Computed values

Measurements on BiTe (Fm-3m) find a volume of 33.85 Å³/atom (diffraction). We ran GFN1-xTB (tight binding) on BiTe (Fm-3m) and found that its volume is 30.5 Å³/atom.